Sn3Si2CGe4 [Imm2] / DFT-PBEsol / near-Fermi-level density of states (DOS, window half-width ≈ 0.4 eV) 0.090 states/eV per atom / mixing energy relative to Si5CGe4 and Sn5CGe4 in the Imm2 structure -28.46 meV per atom
indium gallium aluminum phosphide InGaAlP3 [Cm], (010)-oriented surface, 4.0 Å film / DFT-PBE / average nearest-neighbor distance ⟨dNN⟩ 2.345 angstrom / height difference between the highest and lowest nuclei in the film 2.451 angstrom / shortest interatomic distance 2.306 angstrom
ordered Ge0.75Sn0.25 [P3m1] / PBEsol+D3(BJ) / near-Fermi-level density of states (DOS, window half-width ≈ 0.2 eV) 0.093 states/eV per atom
WMoSi4 [C2/m], neutral Si-on-W antisite, 36-atom cell / DFT-PBE / near-Fermi-level density of states (DOS, window half-width ≈ 0.4 eV) 0.250 states/eV per atom
Sn3S5Se [P3m1], neutral S vacancy (V_S) (site 2 of 5), 36-atom cell / PBE+D3(BJ) / mean radial displacement of the defect's first coordination shell (positive outward) 0.012 angstrom / max. displacement of host atoms 0.706 angstrom
CsCl-type TiRu(110) surface, 8.6 Å film / vdW-DF-cx / vacuum work function 4.7 eV
TiTaAl4 [Amm2], (010) surface, 5.8 Å film / DFT-PBE / near-Fermi-level density of states (DOS, window half-width ≈ 0.2 eV) 0.622 states/eV per atom
Mg4SiGe [P4/mmm], (101) surface, 3.6 Å film / DFT (r2SCAN) / E_vac − E_CBM 2.5 eV
Ca2Mg4AsN3 [Cm], neutral interstitial Li atom (Li_i), 50-atom cell, from the pure elements / optB88-vdW (remark: doubtful: it includes the strain energy of another functional's geometry) / E_form 0.7 eV
HfSSe [P3m1], sheet, 5 layers / PBE0@PBE (remark: doubtful: the k-mesh, or the interpolation on it, may be too coarse) / calculated band gap 2.0 eV
ordered HfSe1.5S1.5 [Pm], 2D form, 1 layer / PET-MAD-S 1.6+D3(BJ) (machine-learned potential) (remark: doubtful) / energy of cleavage 0.3 J m-2
B1 PbSe(001) surface, 18.6 Å film / PBE0@PBE / ionisation energy 5.1 eV
nickel indium antimonide Ni4InSb [P-6m2] / DFT-PBE / cell parameter a 4.300 angstrom / cell length c 5.281 angstrom / density 9.258 g/cm³ / average nearest-neighbor distance ⟨dNN⟩ 2.532 angstrom / shortest interatomic distance 2.482 angstrom
scandium aluminum nitride ScAl2N3 [P-3m1], (10-10)-oriented surface, 9.1 Å film / BLYP (remark: doubtful: it includes the strain energy of another functional's geometry) / surface energy per unit area 1.1 J m-2
Si2GeC [P-4m2] / DFT-PBEsol (remark: doubtful) / mixing energy relative to Ge3C and Si3C in the P-4m2 structure -39.81 meV per atom
titanium niobium aluminum carbide TiNbAlC [P-6m2], neutral Al antisite on the C site (Al_C), under +0.5% of biaxial strain in the (0001) plane, 32-atom cell / DFT-PBEsol / near-Fermi-level density of states (DOS, window half-width ≈ 0.4 eV) 0.377 states/eV per atom
GePbCSn(11-20) surface [R3m], 8.1 Å film / PBE+D3(BJ) / E_vac − E_CBM 4.0 eV
Cd3Zn3S4Se2 [P3m1] / DFT (LDA) / calculated largest energy gap near the Fermi level 0.596 eV / calculated HOMO-LUMO gap 0.596 eV
TaN [P63/mmc], (10-10) surface, 10.0 Å film / DFT-PBE / near-Fermi-level density of states (DOS, window half-width ≈ 0.2 eV) 0.364 states/eV per atom
Bi4Se2S3Te [Cm] / PBE+D3 / volume per atom 29 Å^3/atom
Si2GeO6 [C2] / DFT (r2SCAN) / calculated band gap 5.6 eV
KAlMo2O8 [P-3m1], (10-10) surface, 9.7 Å film / HSE06@PBE / calculated band gap 2.1 eV
rock-salt TiN [Fm-3m], (001) surface, 12.6 Å film / MACE-MPA-0 (machine-learned potential) / surface energy per unit area 1.2 J m-2
europium zinc phosphide EuZn2P2 [P-3m1] / DFT-PBEsol / net spin moment 1.4 μB/atom [observed: saturation moment per atom 1.4 μB (trigonal anti-La2O3 (CaAl2Si2) type, single crystal, in a saturating field, magnetisation versus field)]